Simulation summary

| Formula | Space group | System | Theory | Remark | V/N [Å3/atom] | expt. |
|---|---|---|---|---|---|---|
| VMn2Al | Fm-3m | - | r2SCAN+rVV10 | doubtful | 13.7 | - |
| tetragonal tungsten digermanide | I4/mmm | - | DFT (PBEsol) | - | 14.9 | - |
| tetragonal CaPdRuSi2 | I-4m2 | - | DFT (PBEsol) | - | 16.6 | - |
| orthorhombic nitrogen | C2221 | under 1 GPa pressure | rVV10 | doubtful: two programs disagree under rVV10 | 17.2 | - |
| orthorhombic GeTa | Cmmm | - | DFT (PBEsol) | - | 17.7 | - |
| tetragonal ordered In0.75Al0.25Bi | P-4m2 | - | PET-OMat-S (machine-learned potential) | - | 38.6 | - |
| hexagonal Ga2GeRb2Si | P-6m2 | under biaxial strain of +3% in the (0001) plane | BEEF-vdW | - | 33.2 | - |
| hexagonal AuLaSi | P63mc | - | MACE-MPA-0 (machine-learned potential) | doubtful | 23.5 | - |
| cubic Be3Te4Zn | P-43m | - | DFT (PBEsol) | - | 23.4 | - |
| cubic ordered InSb0.75As0.25 | Pm-3m | - | DFT-LDA | - | 25.8 | - |
| hexagonal CsIrSe2 | P63/mmc | - | PET-MAD-S 1.6 (machine-learned potential) | - | 25.5 | - |
| hexagonal AsCTi2 | P63/mmc | - | TPSS | - | 13.2 | - |
| monoclinic Ge3SSeSn3Te4 | Cm | - | PET-OMat-S (machine-learned potential) | - | 29.0 | - |
| orthorhombic AgLiSe | Cmme | - | r2SCAN meta-GGA | - | 21.6 | - |
| PbLaAgSeTe2 | Cmcm | - | r2SCAN meta-GGA | - | 30.4 | - |
| MnPd2Pb | Fm-3m | - | r2SCAN meta-GGA | - | 17.3 | - |
| half-Heusler TiCoAs | F-43m | - | r2SCAN meta-GGA | - | 14.4 | - |
| TiAl | P63/mmc | - | DFT-LDA | - | 15.8 | - |
| hexagonal tungsten carbide | - | under biaxial strain of -3% in the (11-20) plane | DFT (PBEsol) | - | 9.9 | unstrained WC (P-6m2): volume = 10.38 Å³/atom (diffraction) |
| rhombohedral BInP2 | R3m | under uniaxial strain of +1.2% in the [1-100] direction | r2SCAN meta-GGA | - | 18.4 | - |
| tetragonal CuInPd2 | I4/mmm | - | optB88-vdW | - | 15.7 | - |
| TiZn2Si | P4/mmm | -2% biaxial strain in the (001) plane | DFT (PBEsol) | - | 13.4 | - |
| tetragonal Al2Ir3V | P4/mmm | - | DFT (PBEsol) | - | 13.4 | - |
| rhombohedral silicon phosphide | R3m | under 2 GPa pressure | rev-vdW-DF2 | - | 19.4 | SiP (Cmc21) at ambient pressure: volume = 20.64 Å³/atom (293 K, diffraction) |